Simulation summary

Calculations on Zn2AsI (P-6m2, #187) (P = 0.5 GPa) with PBEsol yield a D(EF) of 0.202 states/eV per atom and an avg. Fermi velocity vF of 5.969 10⁵ m/s. With r2SCAN, we obtain for Nb3CrN4 (Imm2, #44) (-1.5% equibiaxial strain in (010)) a D(EF) of 0.333 states/eV per atom, an E_strained − E_unstrained of 10.67 meV per atom and an average in-plane normal stress (+ tensile, − compressive) of -11.45 GPa. With PW91, we obtain for Fe2Co3Ni3 (Pmmm) a D(EF) of 0.816 states/eV per atom, a DOS spin polarization near EF of -64.64 % and a largest on-site spin moment of 2.697 Bohr magnetons. Calculations on simple cubic germanium with rSCAN yield a D(EF) of 0.462 states/eV per atom and a C44 of 16.86 GPa. Calculations on TaZn2 (Fd-3m, #227) (uniaxially strained by -1% along [111]) with PBEsol yield a D(EF) of 0.363 states/eV per atom, an E_strained − E_unstrained of 1.187 meV per atom and a uniaxial stress (tension positive) of -2.657 GPa. With LDA, we obtain for NbMoSe3S (P3m1, #156) (-3% equibiaxial strain in (0001)) a D(EF) of 0.517 states/eV per atom. With LDA, we obtain for a 2D sheet of ZrTiSe4 (in-plane εxx = εyy = +0.8%) a D(EF) of 0.119 states/eV per atom. With PBE, we obtain for B1 carborundum a D(EF) of 0.152 states/eV per atom and an avg. Fermi velocity vF of 4.608 10⁵ m/s. Calculations on hafnium metal (Fm-3m, #225) with PBE yield a D(EF) of 1.480 states/eV per atom and an avg. Fermi velocity vF of 4.470 10⁵ m/s. Calculations on PbVCO (P3m1, #156) with LDA yield a D(EF) of 0.229 states/eV per atom and an avg. Fermi velocity vF of 5.004 10⁵ m/s. Calculations on CuZnAlP2 (Pmmm, #47) with r2SCAN yield a D(EF) of 0.377 states/eV per atom. Calculations on Mn2FeCo (P4/mmm, #123) (uniaxially strained by -2% along [001]) with PBEsol yield a D(EF) of 0.888 states/eV per atom, an avg. Fermi velocity vF of 2.450 10⁵ m/s, a DOS spin polarization near EF of 73.45 %, a largest on-site spin moment of 2.296 Bohr magnetons, an E_strained − E_unstrained of 2.576 meV per atom and a uniaxial stress (tension positive) of -3.755 GPa. Calculations on tantalum(III) nitride (P6_3mc, #186) with r2SCAN+rVV10 yield a D(EF) of 0.188 states/eV per atom, an avg. Fermi velocity vF of 2.441 10⁵ m/s and a total energy with respect to the P-62m structure of 461.5 meV per atom. With PBE, we obtain for Mg3Al4 (C2/m, #12) (-1% equibiaxial strain in (001)) a D(EF) of 0.362 states/eV per atom. Calculations on Ru4C (Pm-3m, #221) with PBE yield a D(EF) of 1.233 states/eV per atom. Calculations on hexagonal disilver oxide (+2% [11-20] uniaxial strain, lateral dimensions fixed) with r2SCAN yield a D(EF) of 0.631 states/eV per atom, an avg. Fermi velocity vF of 3.629 10⁵ m/s, an E_strained − E_unstrained of 2.236 meV per atom and a uniaxial stress (tension positive) of 2.450 GPa. With PBE, we obtain for NbN (Fm-3m) a D(EF) of 0.490 states/eV per atom, a polycrystalline shear modulus in the Voigt-Reuss-Hill approximation of 134.5 GPa, an E_VRH of 352.4 GPa, a C11 of 654.3 GPa, a C12 of 135.7 GPa and a C44 of 83.87 GPa. Experiment gives it a shear modulus of 165 GPa (Voigt average of elastic constants measured by neutron scattering), a Young's modulus of 360 GPa (cubic, 298 K), a C11 of 608 GPa (295 K, neutron scattering), a C12 of 134 GPa (295 K, neutron scattering) and a C44 of 117 GPa (295 K, neutron scattering). With PBE, we obtain for BaSrTa2O6 (P4/mmm, #123) (remark: doubtful: the k-mesh, or the interpolation on it, may be too coarse) a D(EF) of 0.248 states/eV per atom. With PBE+rVV10L, we obtain for HfSeTe (P3m1, #156) (P = 2 GPa) a D(EF) of 0.245 states/eV per atom and an avg. Fermi velocity vF of 4.147 10⁵ m/s. With PBE, we obtain for Pb6PAs3 (R-3m, #166) (+1% equibiaxial strain in (0001)) (remark: doubtful: the k-mesh, or the interpolation on it, may be too coarse) a D(EF) of 0.164 states/eV per atom. With PBE, we obtain for Mn6IrPt (P-6m2, #187) ((0001) in-plane biaxial strain of +1.5%, no out-of-plane cell relaxation) a D(EF) of 0.792 states/eV per atom, an E_strained − E_unstrained of 10.32 meV per atom and an average in-plane normal stress (+ tensile, − compressive) of 8.952 GPa. With PBE, we obtain for gallium monoarsenide (P6_3/mmc, #194) a D(EF) of 0.407 states/eV per atom and an avg. Fermi velocity vF of 8.346 10⁵ m/s. Calculations on TiMo (R-3m) with r2SCAN yield a D(EF) of 1.149 states/eV per atom and an avg. Fermi velocity vF of 4.325 10⁵ m/s. Calculations on Mn6AuGaC2 (P4/mmm, #123) (-0.5% equibiaxial strain in (100)) with optB88-vdW yield a D(EF) of 0.733 states/eV per atom, a DOS spin polarization near EF of -37.42 % and a largest on-site spin moment of 2.894 Bohr magnetons.